Computed values

Task: estimate the DFT-PBEsol result for Si4 Ti1 V1 [F222, No. 22] (at 6 GPa).
Answer: electronic density of states near the Fermi level (within about 0.2 eV) 0.316 states/eV per atom

Task: estimate the DFT (LDA) result for Ga1 Ge2 In1 Te5 [P3m1, No. 156] (at 1 GPa).
Answer: volume per atom 26.3 Å³/atom

Task: estimate the PET-OMAD-S (machine-learned potential) result for Ga1 In3 Sb4 [P4̄3m, No. 215].
Answer: empirical Vickers hardness estimate 3.219 GPa, aggregate compressional wave velocity VP 3.532 km/s, vt (polycrystal) 1.939 km/s and Debye temperature (elastic) 200.7 K

Task: estimate the DFT-PBEsol result for Pb2TeS [P4/mmm].
Answer: enthalpy of formation -0.37 eV atom⁻¹

Q: What does PBE+D3 give for CdZnTe2 [R3m] (-3.6% biaxial strain in the (0001) plane)?
A: The mh* (harmonic average over directions) is 0.162 m₀, the strain-induced change in total energy is 22.44 meV atom⁻¹ and the mean in-plane stress σ∥ (positive = tensile) is -3.243 GPa.

When YNbO4 (C2/c) is measured, the optical gap is 4.4 eV (luminescence excitation spectrum).
Q: What does GW (G₀W₀@PBE) give for YNbO4 [P-4m2]?
A: The calculated band gap Eg is 2.84 eV.

Task: estimate the DFT-PBEsol result for Cd1 Te4 Zn3 [P4̄3m, No. 215].
Answer: enthalpy of formation -0.38 eV atom⁻¹

Measurements on CuAlO2 (R-3m) find a volume of 10.04 Å³/atom (diffraction).
Q: What does rigid-ion Morse (force field) give for CuAlO2 [Pna21] (remark: doubtful: it relaxed to a cell whose proportions differ from the given one's by over 8%)?
A: The volume per atom is 9.2 Å³/atom.

Experiment gives Fe (Im-3m) a shear modulus of 82 GPa (polycrystal, electrolytic), a Young's modulus of 210 GPa (α, 293 K) and a C11 of 234 GPa (bcc, single crystal, 298 K).
Task: estimate the DFT-PBE result for alpha-elemental iron.
Answer: electronic density of states near the Fermi level (within about 0.2 eV) 0.962 states/eV per atom, Fermi-surface average of vF 3.961 10⁵ m/s, spin polarization near the Fermi level 47.85 %, G_VRH 86.90 GPa, Young's modulus E in the Hill approximation 226.8 GPa and elastic stiffness coefficient c11 279.1 GPa

Q: What does r2SCAN+rVV10 give for Ge1 O7 Sc2 Si1 [Cm, No. 8] (-0.8% equibiaxial strain in (001))?
A: The volume per atom is 11.8 Å³/atom.

Q: What does PET-OMat-S (machine-learned potential) give for Al1 Ni2 Ru1 [Fm3̄m, No. 225]?
A: The volume per atom is 12.4 Å³/atom.

Q: What does HSE06@PBE give for matlockite-type BaFCl [P4/nmm]?
A: The calculated band gap Eg is 6.87 eV.

Q: What does DFT-PBEsol give for K2 Nb1 O6 Ta1 [Pm, No. 6] (-4.5% equibiaxial strain in (001))?
A: The a-axis lattice constant is 3.826 angstrom, the lattice constant b is 3.801 angstrom, the c is 9.127 angstrom, the ρ is 5.607 g/cm^3, the avg. NN distance rNN is 2.045 angstrom and the shortest K–neighbor distance in the first coordination shell is 2.710 angstrom.

Task: estimate the DFT (r2SCAN) result for As2 B5 P3 [R3m, No. 160].
Answer: volume per atom 12.5 Å³/atom

Task: estimate the GW (G₀W₀@PBE) result for LiNbO2 [P63/mmc] (+1% biaxial strain in the (0001) plane, other dimensions held).
Answer: calculated direct gap Eg,dir 2.340 eV

Task: estimate the Stillinger-Weber (force field) result for Cd6 S1 Se5 [R3, No. 146].
Answer: G_VRH 32.77 GPa, Young's modulus E in the Hill approximation 81.95 GPa, elastic stiffness coefficient c11 100.3 GPa, elastic stiffness coefficient c12 34.04 GPa, elastic stiffness coefficient c13 29.80 GPa and elastic stiffness coefficient c33 104.5 GPa

Task: estimate the DFT (r2SCAN) result for In1 Mo3 S3 [P6₃/m, No. 176].
Answer: enthalpy of formation -0.62 eV atom⁻¹

Task: estimate the DFT-PBEsol result for Cd4 Se1 Te3 [R3̄m, No. 166] (remark: doubtful).
Answer: electronic density of states near the Fermi level (within about 0.2 eV) 0.351 states/eV per atom

Q: What does DFT-PBEsol give for N1 P1 Sr2 Tl2 [Pmmm, No. 47] (at 1 GPa)?
A: The electronic density of states near the Fermi level (within about 0.2 eV) is 0.498 states/eV per atom.

Q: What does DFT-PBEsol give for Ge1 Si5 W3 [Fmm2, No. 42] (at 16 GPa)?
A: The electronic density of states near the Fermi level (within about 0.2 eV) is 0.081 states/eV per atom.

Q: What does DFT-PBEsol give for rock-salt silver monochloride [Fm3̄m, No. 225]?
A: The mh* (harmonic average over directions) is 0.632 m₀.

Task: estimate the PET-OMat-S (machine-learned potential) result for Ba1 Ga2 O6 Zr1 [P4/mmm, No. 123].
Answer: compression modulus 165 GPa

Q: What does rVV10 give for Ge1 Pt1 S2 Se2 [P2/m, No. 10]?
A: The average distance from the Ge site to its 6 nearest neighbors is 2.536 angstrom.

Task: estimate the revPBE result for rhenium ditelluride [Pa3̄, No. 205] (remark: doubtful).
Answer: electronic density of states near the Fermi level (within about 0.4 eV) 1.020 states/eV per atom